- WSe2, sheet, two layers, parallel, Se over Se: LDA (VWN) computed band-gap energy 1.4 eV
- SbAsSSeI2 [Pm], 1 + 1 superlattice: mBJ computed band-gap energy 1.6 eV
- NbTaScLaO₈ [Cm], 1 + 1 superlattice: HSE06+D3(BJ)-ATM computed band-gap energy 4.5 eV
- FeMnNi₂ [P6̄m2], 2 + 2 superlattice: WC computed band-gap energy 0.0 eV
- InSe, sheet, two layers, parallel, Se over a hollow: PBE+D3(BJ) computed band-gap energy 1.0 eV
- Cd₂ZnMgTe₄ [P4̄m2], 2 + 2 superlattice: LDA computed band-gap energy 1.0 eV
- Al₄GaInP₂As₄ [Pmm2], 1 + 1 superlattice: GW (G0W0 from PBE) (remark: doubtful: differences from other cells or methods may come from unequal k-meshes, smearings or other settings) computed band-gap energy 2.0 eV
- HfGe [P6₃/mmc]: WC computed band-gap energy 0.0 eV; vs experimental value: HfGe (Pnma): band gap 0 eV (metallic, no gap)